{"formula": "Ba₂TiMnO₆", "sg": "P4/mmm, No. 123", "xc": "PET-OMat-S (machine-learned potential)", "remark": "not the ground state; without LO-TO splitting", "top zone-centre optical mode [cm⁻¹]": 571}
{"formula": "Mg₂Cd₂HgS₅", "sg": "R3m, No. 160", "case": "-0.75% uniaxial strain along [0001]", "xc": "GGA-PBEsol", "lattice parameter a [angstrom]": 4.097, "length of lattice vector c [angstrom]": 49.44, "mass density [g/cm^3]": 4.397, "average nearest-neighbour interatomic distance [angstrom]": 2.482, "minimum first-shell coordination distance d_min of S [angstrom]": 2.438, "first-shell S bond distance (max.) [angstrom]": 2.538}
{"formula": "ordered Ta₀.₅Nb₀.₅C", "sg": "P-6, No. 174", "case": "+2.4% biaxial strain in the (0001) plane", "xc": "GGA-PBEsol", "density of states within about 0.4 eV of the Fermi energy [states/eV per atom]": 0.560, "strain energy per atom [meV/atom]": 14.26, "average in-plane stress (tensile positive) [GPa]": 7.735}
{"formula": "AlBN₂", "sg": "P3m1, No. 156", "case": "-1.5% biaxial strain in the (0001) plane", "xc": "GGA-PBEsol", "lattice parameter a [angstrom]": 2.808, "length of lattice vector c [angstrom]": 4.694, "mass density [g/cm^3]": 3.408, "average nearest-neighbour interatomic distance [angstrom]": 1.633, "minimum first-shell coordination distance d_min of N [angstrom]": 1.518, "first-shell N bond distance (max.) [angstrom]": 1.890}
{"formula": "Cs₄As₃Cl₃", "sg": "Cm, No. 8", "case": "+2% biaxial strain in the (001) plane", "xc": "r²SCAN", "lattice parameter a [angstrom]": 10.54, "unit-cell parameter b [angstrom]": 9.202, "length of lattice vector c [angstrom]": 9.499, "mass density [g/cm^3]": 3.300, "average nearest-neighbour interatomic distance [angstrom]": 3.060, "minimum first-shell coordination distance d_min of Cl [angstrom]": 3.293}
{"formula": "diopside (CaMgSi2O6)", "sg": "C2/c", "case": "+1% biaxial strain in the (001) plane", "xc": "rigid-ion Morse (force field)", "volume per atom [Å³/atom]": 11.5, "expt.": "unstrained CaMgSi2O6 (C2/c): volume 10.98 Å³/atom (diffraction)"}
{"formula": "AuAg₃Sn₄", "sg": "C2/m, No. 12", "xc": "GGA-PBEsol", "mass density [g/cm^3]": 9.196, "average nearest-neighbour interatomic distance [angstrom]": 2.792, "lattice parameter a [angstrom]": 13.37, "unit-cell parameter b [angstrom]": 4.327, "length of lattice vector c [angstrom]": 7.511, "conventional unit cell angle β [deg]": 124.2}
{"formula": "Zn₂GaAl₃O₈", "sg": "R-3m, No. 166", "xc": "MACE-MPA-0 (machine-learned potential)", "volume per atom [Å³/atom]": 10.0}